Simulation summary

| formula | space group | system | method | remark | K_0 [GPa] | expt. |
|---|---|---|---|---|---|---|
| RbH | Fm-3m | on the lattice of KH | rev-vdW-DF2 | - | 24 | unstrained RbH (6-coordinated): bulk modulus 10 GPa |
| WZn3 | Pm-3m | - | SevenNet-0 (machine-learned potential) | - | 141 | - |
| GaInPSb | Pmm2 | - | PBE+D3(BJ) | - | 57 | - |
| BaNbO2S | P4/mmm | - | PBE | - | 122 | - |
| O4SiZr | F-43m | - | SevenNet-0 (machine-learned potential) | - | 107 | O4SiZr (zircon, I41/amd): bulk modulus 225 GPa |
| BiInS3 | R3c | - | PBEsol | - | 60 | - |
| Ru | Fm-3m | - | LDA | - | 358 | Ru (P63/mmc): bulk modulus 320 GPa |
| Cd3S2Se | P3m1 | - | PBE | - | 50 | - |
| C2MoZr | P4/mmm | - | r2SCAN | - | 279 | - |
| NiPtV | Pmmm | - | PBEsol | - | 259 | - |
| Pt2NBr | P-4m2 | - | MACE-MPA-0 (machine-learned potential) | doubtful: it relaxed to a cell whose proportions differ from the given one's by over 8% | 79 | - |
| PbSi5 | P3m1 | - | MACE-MPA-0 (machine-learned potential) | - | 70 | - |
| Hg5SSe2Te2 | R3m | - | PBEsol | - | 48 | - |
| Co3Fe | C2/m | - | PET-OMat-S (machine-learned potential) | - | 176 | - |
| Sn3S2Se | P-3m1 | - | LDA | - | 63 | - |
| Mo3N4W | Fmm2 | - | MACE-MPA-0 (machine-learned potential) | - | 420 | - |
| Co2GeS2Se | P21 | - | PET-OMat-S (machine-learned potential) | - | 128 | - |
| Co2NiPtSi4 | Pm | - | GFN1-xTB (tight binding) | doubtful: it relaxed to a cell whose proportions differ from the given one's by over 8% | 139 | - |
| MnCd3O4 | P4/mmm | - | MACE-MPA-0 (machine-learned potential) | - | 132 | - |
| As3LiNa2S6 | P2/m | - | PET-MAD-S 1.6 (machine-learned potential) | - | 63 | - |
| BaO3Ta | Pm-3m | lattice fixed to that of BaPaO3 | MACE-MPA-0 (machine-learned potential) | - | 41 | - |
| FeNiO6Si2 | R-3 | - | MACE-MPA-0 (machine-learned potential) | - | 111 | - |
| C2NbSi | P3m1 | - | PET-OMAD-S (machine-learned potential) | - | 198 | - |
| Ge2VW | Pmm2 | - | PET-OMAD-S (machine-learned potential) | - | 182 | - |
| β-FeSe | P4/nmm | - | rVV10 | doubtful: the cells may be in different spin or electronic states, so their differences needn't come from the stated change | 42 | bulk modulus 30 GPa (tetragonal, high-pressure X-ray diffraction) |
| MgAuSn | F-43m | on the lattice of MgCuSn | PET-OMat-S (machine-learned potential) | - | 116 | - |
| HgY | Pm-3m | - | PBEsol | - | 74 | - |
| body-centered cubic Ba | - | - | PBEsol | - | 9 | bulk modulus 10.5 GPa |
| O6ReTc | P4/mmm | - | PET-OMat-S (machine-learned potential) | - | 222 | - |
| Mo2NbTa | P2/m | - | PBEsol | - | 238 | - |
| Ga3As2Sb | I-4m2 | - | PET-MAD-S 1.6 (machine-learned potential) | - | 58 | - |
| AsCMn3 | Pm-3m | - | MACE-MPA-0 (machine-learned potential) | not the ground state | 76 | - |